DFT results

Formula & Symmetry & System & Method & Remark & Result & experiment \\
\hline
BaAu$_2$Sn$_2$ & I4/mmm & +3% shear strain between [110] and [001] & PBEsol & without LO-TO splitting & ω$_{max}$(Γ) 143 cm-1 & - \\
Be$_4$SO$_3$ & Amm2 & - & HSE06 & - & theoretical electronic band gap 4.17 eV & - \\
Pb$_3$S$_2$Se & P-3m1 & - & LDA & - & bulk modulus B$_0$ 62 GPa & - \\
NbSnS$_2$Se$_2$ & P-6m2 & at 1.5 GPa & rVV10 & - & average volume per atom 22.1 Å^3/atom & - \\
CaZn$_2$Ge$_2$ & C2/m & - & SCAN & doubtful: it includes the strain energy of another functional's geometry & ΔE$_f$ -0.38 eV/atom & - \\
YHfCu4 & P4/mmm & - & WC & - & average volume per atom 15.5 Å^3/atom & - \\
FrOsF$_6$ & R-3m & - & PBEsol & doubtful & conduction-band effective mass 5.33 m_e & - \\
VNi$_2$ & Cmcm & - & r2SCAN & - & average volume per atom 11.2 Å^3/atom & VNi2 (Immm): volume = 11.57 Å³/atom (diffraction) \\